DFT results

HSE06 hybrid DFT predicts that Pb5Si3 (Amm2) has a density of states within about 0.2 eV of the Fermi energy of 0.388 states/eV per atom.

DFT-LDA gives Al3InS4Se2 (Cm) (remark: doubtful: it includes the strain energy of another functional's geometry) an alloy formation enthalpy from the I41md parent compounds In2S2Se and Al2S2Se of -2.454 meV/atom.

WC gives indium yttrium aluminum nitride (InY2AlN4) (No. 82) a lowest optical-branch frequency at the BZ center (negative for an imaginary mode) of 145.4 cm^-1.

r2SCAN meta-GGA predicts that Sn2PbSSeTe (No. 107) (remark: doubtful: the gap is so narrow that the bands may be inverted) has a hole effective mass (harmonic mean over directions) of 0.141 m₀.

GGA-PBEsol gives InGa5P3Sb3 (No. 156) (ε_biax = -3% in the (11-20) plane, all other strains zero) (remark: without LO-TO splitting) a highest optical phonon frequency at Γ of 375 cm^-1.

r²SCAN+D3(BJ)-ATM predicts that Ba4SnGeSeS7 (No. 1) has a mean electronic dielectric constant ε_∞ of 4.657 and a static refractive index n(0) averaged over directions of 2.158.

GGA-PBEsol predicts that Cs2Mg2CuAgSe4 (No. 12) has an average volume per atom of 28 Å³ per atom.

LAK predicts that indium aluminum nitride (InAlN2) (No. 156) (+1.5% strain applied along the [0001] axis) has an average volume per atom of 13 Å³ per atom.

r²SCAN+rVV10 gives the Ta-Co-Rh compound Ta3Co3Rh2 (No. 38) an average volume per atom of 14 Å³ per atom.

HSE06 hybrid DFT gives scandium copper gallium oxide (ScCu2GaO4) (No. 164) (under 8 GPa) a calculated minimum direct energy gap of 3.645 eV.

Experimentally, Ca4Bi2O (I4/mmm) has a = 4.719 Å. HSE06 hybrid DFT predicts that calcium bismuth oxide (Ca4Bi2O) (No. 139) has a unit-cell parameter a of 4.738 Å, a c of 16.55 Å, a mass per unit volume of 5.310 g/cm3, an average nearest-neighbor distance of 2.716 Å, a shortest Ca–neighbor distance in the first coordination shell of 2.369 Å and a first-shell Ca bond distance (max.) of 2.705 Å.

GGA-PBEsol predicts that LaYCN2O2 (No. 156) (under 15 GPa) has an average volume per atom of 13 Å³ per atom.